Calculated properties

Ta3PbC2Ge2 (space group #35); DFT-PBEsol (remark: doubtful: it includes the strain energy of another functional's geometry); heat of formation: 0.54 eV atom⁻¹
NbZrN2 (space group #74), -0.5% uniaxial deformation along [100]; DFT-r2SCAN; N(E) within ~0.4 eV of E_F: 0.384 states/eV per atom; strain-induced change in total energy: 0.351 meV/atom; applied uniaxial stress (σ > 0 for tension): -1.847 GPa
Ru11Rh (space group Amm2), +1.2% biaxial strain in the (010) plane; GFN1-xTB (tight binding); strain-induced change in total energy: 5.643 meV/atom; average in-plane normal stress (+ tensile, − compressive): 5.122 GPa
Sn2C3 (space group #166); DFT (LDA); N(E) within ~0.2 eV of E_F: 0.244 states/eV per atom
L12 Ru3Nb, biaxial ε_∥ = -2.4%, (001) plane; DFT-PBE (remark: without LO-TO splitting); highest-frequency Γ mode without LO–TO splitting: 216 cm-1
fcc Rh; DFT-PBE; cell volume per atom: 14.2 A^3/atom; vs measured: volume 13.75 Å³/atom (diffraction)
Cu3Au-type Ni3Pt, cell parameters taken from PtCu3; PET-OMat-S (machine-learned potential); bulk modulus B: 148 GPa
ZrHfN2O (space group #8), +4.5% biaxial strain in (010), no Poisson relaxation; HSE06@PBE; theoretical minimum vertical band gap: 3.272 eV
GeBiSb3Se7 (space group #156); PET-OMAD-S (machine-learned potential) (remark: doubtful: it includes the strain energy of another functional's geometry); heat of formation: -0.28 eV atom⁻¹
Zr2Cr2WRe (space group C2/m); DFT-PBEsol; heat of formation: -0.17 eV atom⁻¹
NaInO (space group #123); DFT-PBEsol; cell volume per atom: 16.6 A^3/atom
Sr2K5P3 (space group #69); PBE+D3(BJ); electron effective mass: 0.18 m_0
CdFeNa2As2 (space group #115), antiferromagnetic order between adjacent (001) planes; DFT-PBEsol; a: 4.151 angstrom; c-axis length: 7.195 angstrom; mass density: 4.878 g/cm^3; ⟨d_NN⟩: 2.765 angstrom
TiZrHf2N4Br4, sheet; GLLB-SC; theoretical band-gap energy: 2.75 eV
SnGe2SiO8 (space group #12), -0.5% uniaxial deformation along [001]; DFT-PBEsol; cell volume per atom: 9.6 A^3/atom
ordered Hf0.5Zr0.5 (space group #187), biaxial ε_∥ = -3%, (0001) plane; DFT (LDA); N(E) within ~0.2 eV of E_F: 0.980 states/eV per atom
ordered Zr0.75Ti0.25N (space group #166); DFT-PBE; cell volume per atom: 11.5 A^3/atom
VZrN2 (space group #166); PET-OMat-S (machine-learned potential); G_H: 124.3 GPa; VRH Young's modulus: 315.0 GPa; C11: 359.2 GPa; C12: 141.2 GPa; C13: 159.3 GPa; C33: 393.7 GPa
Al3VO6 (space group #146); DFT-PBE; magnetic moment per atom: 0.20 Bohr magnetons per atom
Ga3NPAs (space group #156); DFT-PBE; cell volume per atom: 18.7 A^3/atom
Al2CoB6 (space group #166); DFT (LDA) (remark: not the ground state); N(E) within ~0.2 eV of E_F: 0.450 states/eV per atom; spin polarisation near the Fermi level: -51.82 %; maximum local spin moment: 1.171 μ_B
WNb2Ta2P5 (space group #166); PET-OMat-S (machine-learned potential) (remark: without LO-TO splitting); highest-frequency Γ mode without LO–TO splitting: 375 cm-1
beta-HGaO2 (space group #31); DFT-PBE (remark: doubtful); hole conductivity effective mass (directional harmonic mean): 1.056 m_0
BiSbS3 (space group C2), +2.4% biaxial strain in the (100) plane; DFT-r2SCAN; hole conductivity effective mass (directional harmonic mean): 1.093 m_0
1T-SnSe2 (space group #164), 2 GPa; PBE+D3(BJ) (remark: doubtful: the gap is so narrow that the bands may be crossed or inverted); theoretical band-gap energy: 0.11 eV; vs measured: SnSe2 (CdI2 type (C6), P-3m1) at ambient pressure: band gap 1.0 eV (indirect)
ordered Zr0.5Ti0.5O2 (space group #65), biaxial ε_∥ = +1.2%, (001) plane; DFT (LDA); cell volume per atom: 11.5 A^3/atom
Ga2Co3Mn3N2 (space group #47); DFT-PBEsol; N(E) within ~0.2 eV of E_F: 0.895 states/eV per atom; spin polarisation near the Fermi level: -5.74 %; maximum local spin moment: 1.190 μ_B
ordered In0.5Ga0.5Sb (space group #156), biaxial ε_∥ = -1%, (0001) plane; DFT-PBE; softest optical mode frequency at q = 0 (negative if unstable): 31.03 cm-1
Cu2Zn (space group #139), biaxial ε_∥ = +2%, (001) plane; DFT-PBE (remark: without LO-TO splitting); highest-frequency Γ mode without LO–TO splitting: 186 cm-1
Pb2Bi2Se5 (space group P-3m1); DFT (LDA); theoretical band-gap energy: 0.34 eV
CoHgO2 (space group #160); TPSS (remark: not the ground state); magnetic moment per atom: 0.25 Bohr magnetons per atom
tetragonal HfSrO3 (space group #140); DFT-PBE (remark: doubtful: it includes the strain energy of another functional's geometry); energy relative to the Cmcm phase: 1.58 meV/atom